Calculated properties

Al2SSe2 (Cc, monoclinic), uniaxially strained by -1% along [001] | HSE | calculated band gap 3.73 eV
C7H9NO2S (P1, triclinic), (100)-plane biaxial strain: +1.5%, cell clamped out of plane | rVV10 (remark: doubtful: the cell isn't fully relaxed) | calculated band gap 3.97 eV
BaLaS2Br (P4/nmm, tetragonal) | GGA-PBEsol | calculated band gap 0.00 eV
GaAlBP3 (Imm2, orthorhombic) | GGA-PBEsol | calculated band gap 0.63 eV
LaAg5Te4 (C2/m, monoclinic) | HSE | calculated band gap 0.75 eV
SiGe (P63mc) | HSE | calculated band gap 1.06 eV [observed: Si0.5Ge0.5 (alloy, amorphous): optical gap 1.43 eV (film, hydrogenated a-Si,Ge:H, about 50 at.% Ge, magnetron sputtered, Tauc plot)]
PtCoO2 (R-3m), -3% uniaxial strain along [1-100] | r2SCAN+SOC | calculated band gap 0.00 eV [observed: unstrained PtCoO2 (delafossite 3R, R-3m): band gap 0 eV (metallic, no gap)]
Mg2Cd2ZnS5 (Cm, monoclinic) | B1WC | calculated band gap 3.02 eV